Calculated properties

We ran sX-LDA on cubic Ba₂NiO₆Pt in Fm-3m, No. 225 and found that its computed Eg is 0.00 eV. We ran HSE on MgCdZnSe2S in P21 and found that its configurational energy (C2 ordering taken as zero) is -1.550 meV/atom. We ran GGA-PBEsol on α-Mg2V2O7 in P21/c (-1% uniaxial strain along [010]) and found that its mean atomic volume is 11.7 Å³/atom. In experiments on unstrained Mg2V2O7 (P21/c), the volume is 11.74 Å³/atom (diffraction). We ran r²SCAN+D3(BJ) on monoclinic O₈Se₃Te in Pm, No. 6 (+2% uniaxial strain along [010]) and found that its lattice parameter a is 4.476 angstrom, its b lattice parameter is 5.231 angstrom, its lattice constant c is 7.396 angstrom, its crystallographic density Dx is 4.723 g/cm³, its mean nearest-neighbour distance is 1.722 angstrom and its shortest Se–X distance (X in the first shell) is 1.627 angstrom. We ran SOGGA11 on BaAu2 in P6/mmm (on the lattice of BaGe2) and found that its bulk modulus is 50 GPa. When orthorhombic CMo₂N₂Nb₂ in Imm2, No. 44 is calculated with SevenNet-0 (machine-learned potential) (remark: without LO-TO splitting), the highest-frequency Γ mode without LO–TO splitting is 558 1/cm. When rhombohedral C₇Si₄Ti₃ in R3m, No. 160 (at 4.5 GPa) is calculated with GGA-PBEsol, the optical transition energy (median) is 3.677 eV. When trigonal ordered Ga₀.₆₂₅Al₀.₃₇₅Te₀.₁₂₅Se₀.₈₇₅ in P3m1, No. 156 is calculated with HSEsol, the computed Eg is 1.12 eV.